Calculations on CdAg (Pm-3m, No. 221) ((001) plane strained biaxially by +2.25%) with r2SCAN meta-GGA yield a density of 9.744 g cm⁻³, a ⟨dNN⟩ of 2.903 Å, a distance from cadmium to the closest atom in its first coordination shell of 2.903 Å, a d_max from Cd to its first coordination shell of 2.903 Å and a lattice strain Δd/d0 of the (001) planes of -4.455 %. With rev-vdW-DF2, we obtain for CH3F2NOS (P-1) (at 0.5 GPa) (remark: doubtful) a harmonic mean of the directional hole effective masses of 5.836 mₑ. With GGA-PBEsol, we obtain for FeRuP4 (P2/m, No. 10) a bulk modulus B0 of 202 GPa. With r2SCAN meta-GGA, we obtain for Zn2SnCd2Te5 (Cm, No. 8) (ordered Cm structure with 53% unlike-atom pairs) (remark: doubtful) a harmonic mean of the directional hole effective masses of 1.327 mₑ. With r2SCAN meta-GGA, we obtain for AuAg4Zn4 (I4/mmm) an a of 8.787 Å, a c of 3.689 Å, a density of 10.38 g cm⁻³ and a ⟨dNN⟩ of 2.745 Å. With TASK, we obtain for PtZrS4 (C2/m, No. 12) an electron effective mass of 0.87 mₑ. Calculations on SnPb2Mg2Se5 (I4/mmm, No. 139) (P = 8 GPa) with r2SCAN meta-GGA yield a volume per atom of 23.0 Å³/atom. With GGA-PBEsol, we obtain for ZrTiVN3 (P3m1) a volume per atom of 9.8 Å³/atom. With SCAN+rVV10, we obtain for Al2Zn2S2Se3 (P-3m1, No. 164) a theoretical band-gap energy of 0.78 eV. Calculations on GaSe (P63/mmc, No. 194) with PET-OMat-S (machine-learned potential) yield a volume per atom of 26.0 Å³/atom. Experiment gives GaSe (P-6m2) a volume of 24.14 Å³/atom (diffraction). With DFT-LDA, we obtain for MnAg3F7 (Cm, No. 8) a maximum site-projected spin moment of 2.855 μB. With r2SCAN meta-GGA, we obtain for Ba2SrMoO6 (Fm-3m) a min. optical phonon freq. at Γ (imag. as negative) of -139.9 cm⁻¹. Calculations on In2ZnGeO6 (R3, No. 146) with GGA-PBEsol yield an electron effective mass of 0.18 mₑ. Calculations on TiN (P-6m2, No. 187) with OFR2 yield an average DOS within approximately ±0.2 eV of the Fermi level of 0.517 states/eV per atom, a mean magnitude of the group velocity on the Fermi surface of 2.895 10⁵ m/s, a DOS spin polarization near EF of 43.04 % and a maximum site-projected spin moment of 0.546 μB. Calculations on C12H14N2O2Se4 (P21/c, No. 14) with rVV10 yield a volume per atom of 11.4 Å³/atom. Calculations on Fe2MgSr3O9 (P-3m1, No. 164) ((0001) plane strained biaxially by -3%) with r2SCAN meta-GGA yield a volume per atom of 10.8 Å³/atom. Calculations on AgAlSe2 (P-4m2) (+1.5% biaxial strain in the (001) plane) with HSE06 hybrid DFT yield a theoretical band-gap energy of 1.75 eV. Experimentally, unstrained AgAlSe2 (I-42d) has a band gap of 2.55 eV. With r2SCAN+rVV10, we obtain for Sc2STe2 (R-3m, No. 166) an a of 3.927 Å, a c of 29.40 Å, a density of 4.787 g cm⁻³ and a ⟨dNN⟩ of 2.786 Å. With rev-vdW-DF2, we obtain for PoSe2 (R-3m, No. 166) an enthalpy of formation of -0.11 eV atom⁻¹. Calculations on AlMnNb6 (Pm-3, No. 200) with LAK yield an average DOS within approximately ±0.2 eV of the Fermi level of 0.566 states/eV per atom. Calculations on Al2ZnSe4 (R-3m, No. 166) ((0001) plane strained biaxially by +2%) with DD-r2SCANH yield a theoretical minimum direct band gap of 2.489 eV. In the lab, unstrained Al2ZnSe4 (I-4) shows a band gap of 3.52 eV (13 K, optical energy gap). Calculations on ZnPbTe2 (R-3m, No. 166) (P = 1 GPa) with r2SCAN meta-GGA yield an average DOS within approximately ±0.2 eV of the Fermi level of 0.119 states/eV per atom. With TM, we obtain for Sn4Au4LaSr (P4mm, No. 99) (remark: doubtful: the k-mesh, or the interpolation on it, may be too coarse) an average DOS within approximately ±0.2 eV of the Fermi level of 0.380 states/eV per atom. Calculations on TiMgN2 (I-42d, No. 122) with HSE06 hybrid DFT yield an electron effective mass of 0.79 mₑ. Calculations on Ni2PdPtMn2 (P4/mmm, No. 123) (P = 6 GPa) with r2SCAN meta-GGA yield a volume per atom of 13.0 Å³/atom. With PBEsol+DMFT, we obtain for MnLa3Sb5 (P63/mcm, No. 193) (lattice parameters set to La3TiSb5 values) a maximum long-time d-shell magnetic moment in the paramagnetic phase of 3.307 μB and a largest instantaneous d-shell magnetic moment of 3.496 μB. Calculations on reidite (ZrSiO4) (I41/a) (+1.5% biaxial strain in the (110) plane) with r2SCAN meta-GGA yield a theoretical band-gap energy of 4.62 eV. Measurements on unstrained ZrSiO4 (phase not stated) find a band gap of 6.5 eV (approximate). With r2SCAN+D3(BJ), we obtain for Bi8SeS5Te6 (Pm) an a of 7.281 Å, a b-axis lattice constant of 4.203 Å, a c of 20.11 Å, a density of 7.277 g cm⁻³, a ⟨dNN⟩ of 2.955 Å and a conventional unit cell angle β of 96.98 °. With revTPSS, we obtain for La5As4Bi (I4/mmm, No. 139) an average DOS within approximately ±0.2 eV of the Fermi level of 0.096 states/eV per atom. With HLE16, we obtain for IrSr2O4 (P4/mmm, No. 123) ((100)-plane biaxial strain: -3%, cell clamped out of plane) a magnetic moment per atom of 0.00 μB per atom. When unstrained IrSr2O4 (K2NiF4 type) is measured, the saturation moment per atom is 0.02 μB (in a saturating field, weak ferromagnetism of canted antiferromagnet, isothermal magnetisation). With GGA-PBEsol, we obtain for Pd4YCaSi2P2 (P4mm, No. 99) (uniaxial strain ∥ [110]: +2%) an average DOS within approximately ±0.2 eV of the Fermi level of 0.410 states/eV per atom, an energy difference ΔE with respect to the unstrained lattice of 1.824 meV atom⁻¹ and a uniaxial stress σ (positive in tension) of 1.856 GPa. Calculations on NiMo4Ru (P3m1, No. 156) (P = 7.5 GPa) with r2SCAN meta-GGA yield an a of 2.700 Å, a c of 13.58 Å, a density of 10.53 g cm⁻³, a ⟨dNN⟩ of 2.659 Å, a distance from molybdenum to the closest atom in its first coordination shell of 2.610 Å and a d_max from Mo to its first coordination shell of 2.909 Å.